How well do first-principles methods describe olivine-type LiScSiO4?

Volume: calculated: HSE06 10.69 Å³/atom; r2SCAN 10.67 Å³/atom; r2SCAN+rVV10 10.56 Å³/atom | measured: 10.70 Å³/atom (diffraction)
Bulk modulus: calculated: HSE06 114 GPa; r2SCAN+rVV10 114 GPa; r2SCAN 113 GPa | measured: 118 GPa (olivine, single crystal, 300 K, isothermal, K' fixed at 4, high-pressure X-ray diffraction)